Simulation summary

| crystal | space group | method | K_0 [GPa] | measured |
|---|---|---|---|---|
| Sr2 Te6 Y3 | C2/m, No. 12 | r2SCAN+rVV10 | 39 | - |
| ZrCuSiAs-type LaMnAsO | - | DFT-r2SCAN | 73 | - |
| SiC4N4H10 | C2/c, No. 15 | DFT-r2SCAN | 38 | - |
| tetradymite-type Hf2PTe2 | - | r2SCAN+rVV10 | 45 | - |
| Mg5 Tl3 | Cmmm, No. 65 | DFT-r2SCAN | 41 | - |
| La2 Te1 | Pnma, No. 62 | DFT-PBEsol | 45 | - |
| Ba2 Co1 Cu2 O7 Y1 | Ima2, No. 46 | DFT-r2SCAN | 103 | - |
| Ge1 Ni2 Sr1 | P63/mmc, No. 194 | r2SCAN+rVV10 | 83 | - |
| OsAl3 | P42/mnm | DFT-r2SCAN | 134 | - |
| IrSbS | Pca21 | DFT-r2SCAN | 153 | - |
| Sr2ZnSi2O7 | P-421m | DFT-r2SCAN | 98 | - |
| Cu1 In1 Se4 Si1 | I-4, No. 82 | r2SCAN+rVV10 | 42 | - |
| Ca1 Si1 Sr1 | P-62m, No. 189 | DFT-r2SCAN | 38 | - |
| As4 S1 Y5 | Immm, No. 71 | DFT-r2SCAN | 84 | - |
| As1 Ba1 F1 Zn1 | P4/nmm, No. 129 | r2SCAN+rVV10 | 58 | bulk modulus 56 GPa (powder, synchrotron XRD in a diamond anvil cell to 17.5 GPa) |
| olivine-type Ca2GeS4 | - | DFT-r2SCAN | 45 | - |